Simulation summary

Crystal; Symmetry; System; lab value; Method; Remark; Result
ordered InTe0.375Se0.5S0.125; Pm; I_Te center (site 1 of 3), on 1 of 6 sublattice sites; -; r2SCAN+D3(BJ); -; "computed widest gap near the Fermi level 0.571 eV; computed gap between filled and empty levels 0.000 eV"
Ag2CdSiS4; Pmn21; Nb_Ag center, on 1 of 8 sublattice sites; undoped Ag2CdSiS4 (Pmn21): band gap = 2.56 eV (powder, diffuse reflectance); TPSSh; doubtful: the moment doesn't fit the electron count, so bands are partly filled on this k-mesh; "computed widest gap near the Fermi level 0.702 eV; computed gap between filled and empty levels 0.000 eV; net spin moment of the cell 3.75 μB; largest spin moment on one atom 2.069 μB"
ordered Rb1.5K0.5AgSb; Pm; Ge_Sb center (site 2 of 2), on 1 of 8 sublattice sites; -; HISS; doubtful; computed widest gap near the Fermi level 0.973 eV
Cd2SnGeP4; I-4; -; -; MVS; -; "computed widest gap near the Fermi level 1.837 eV; computed gap between filled and empty levels 1.837 eV"
Li4Ca2MgSi2N6; C2/m; Pt_Li center, on 1 of 12 sublattice sites; -; r²SCAN; -; "computed widest gap near the Fermi level 2.428 eV; computed gap between filled and empty levels 0.807 eV"
alpha-NiMoO4; -; Se_Mo center (site 2 of 2), on 1 of 4 sublattice sites; undoped NiMoO4 (C2/m): band gap = 2.0 eV; DD-PBE0; -; "computed widest gap near the Fermi level 2.866 eV; computed gap between filled and empty levels 2.866 eV; net spin moment of the cell 8 μB; largest spin moment on one atom 1.695 μB"
ordered ZnSe0.75Te0.25; Pmm2; H_i^{×} center, supercell size: 32 atoms; -; LDA; doubtful: the result may owe much to the strain of another method's geometry; "computed widest gap near the Fermi level 1.039 eV; computed gap between filled and empty levels 0.000 eV"
GeSi2; P63/mmc; -; -; TASK; -; "computed widest gap near the Fermi level 0.737 eV; computed gap between filled and empty levels 0.737 eV"
ilmenite-type ZnSiO3; -; Pt_Zn center, x_Pt = 7.14%; -; MVS; -; "computed widest gap near the Fermi level 2.568 eV; computed gap between filled and empty levels 2.568 eV"
stannite Cu2ZnSiTe4; -; Hg_Zn center, on 1 of 4 sublattice sites; undoped Cu2ZnSiTe4 (stannite, I-42m): band gap = 1.47 eV (300 K, direct); r2SCAN0; -; "computed widest gap near the Fermi level 1.804 eV; computed gap between filled and empty levels 1.804 eV"
hexagonal GaP; -; -; GaP (P63mc): band gap = 2.19 eV (nanostructure, film, 10 K, photoluminescence excitation); SG4; -; "computed widest gap near the Fermi level 1.321 eV; computed gap between filled and empty levels 1.321 eV"
TlSe-type KInS2; -; K_i^{×} center, supercell size: 32 atoms; -; EV93; -; "computed widest gap near the Fermi level 2.702 eV; computed gap between filled and empty levels 0.000 eV"